Computed values

HSE06 hybrid DFT run on CaSO in Imm2, orthorhombic finished: heat of formation = -1.77 eV/atom
SevenNet-l3i5 (machine-learned potential) run on Al₇N₃Sb₂As₂ in P1, triclinic finished: heat of formation = -0.47 eV/atom
vdW-DF-C09 run on Ca₄RhAg₃ in R3̄m, rhombohedral finished: heat of formation = -0.34 eV/atom
LAK run on RbKTiCl₆ in I4̄, tetragonal finished: heat of formation = -2.18 eV/atom
MACE-MPA-0 (machine-learned potential) run on TiCo₂NiSi₅ in P3m1, trigonal finished: heat of formation = -0.50 eV/atom
DFT-LDA run on Cr₂FePtNi₂ in P4mm, tetragonal (remark: doubtful: it includes the strain energy of another functional's geometry) finished: heat of formation = 0.02 eV/atom
DFT (PBEsol) run on Eu₂O₂Te in P3̄m1, trigonal finished: heat of formation = -2.59 eV/atom
PET-OMat-S (machine-learned potential) run on CrN in I4/mmm, tetragonal finished: heat of formation = -0.44 eV/atom [expt.: CrN (Fm-3m): formation enthalpy = -117 kJ/mol (298 K, Kubaschewski thermochemical tables)]
RPA@r2SCAN run on AgCdAsS4 in I-4 finished: heat of formation = -0.36 eV/atom
HSE06 hybrid DFT run on LaMgBi₂ in I4/mmm, tetragonal finished: heat of formation = -0.74 eV/atom
r2SCAN+rVV10 run on Ti2Nb2WRu3 in I4mm (remark: doubtful: it includes the strain energy of another functional's geometry) finished: heat of formation = -0.43 eV/atom
TPSS run on V₄AuAlSi₂ in P6̄m2, hexagonal (remark: doubtful: it includes the strain energy of another functional's geometry) finished: heat of formation = 0.12 eV/atom
r2SCAN meta-GGA run on Mo₂Ir₃Zn in P4/mmm, tetragonal finished: heat of formation = -0.32 eV/atom
PET-OMat-S (machine-learned potential) run on Zr₅SnSi₂ in I4/mcm, tetragonal finished: heat of formation = -0.76 eV/atom
r2SCAN meta-GGA run on Pb₅ZnS₂Te₄ in Cm, monoclinic finished: heat of formation = -0.47 eV/atom
r2SCAN meta-GGA run on CsLaCdCl₆ in P312, trigonal finished: heat of formation = -2.17 eV/atom
DFT-LDA run on AuNi4In in P-6m2 (remark: doubtful: it includes the strain energy of another functional's geometry) finished: heat of formation = 0.09 eV/atom
r2SCAN meta-GGA run on CaAg2 in P6/mmm finished: heat of formation = -0.25 eV/atom [expt.: CaAg2 (KHg2 type, Imma): formation enthalpy = -72.31 kJ/mol (solution calorimetry)]
vdW-DF-C09 run on Pb₂P₃O₁₀ in Cm, monoclinic (remark: doubtful: it includes the strain energy of another functional's geometry) finished: heat of formation = -1.90 eV/atom
r2SCAN+rVV10 run on NbSn₂S₆ in P3̄1m, trigonal finished: heat of formation = -0.74 eV/atom
r2SCAN meta-GGA run on ZnLa₂PbO₆ in R3̄, rhombohedral finished: heat of formation = -2.50 eV/atom
r2SCAN meta-GGA run on Hf3PN in Cmcm finished: heat of formation = -1.47 eV/atom
r2SCAN meta-GGA run on Na₃PTe₄ in Pmn2₁, orthorhombic finished: heat of formation = -0.58 eV/atom
DFT (PBEsol) run on CoNiAg in P3m1, trigonal finished: heat of formation = 0.28 eV/atom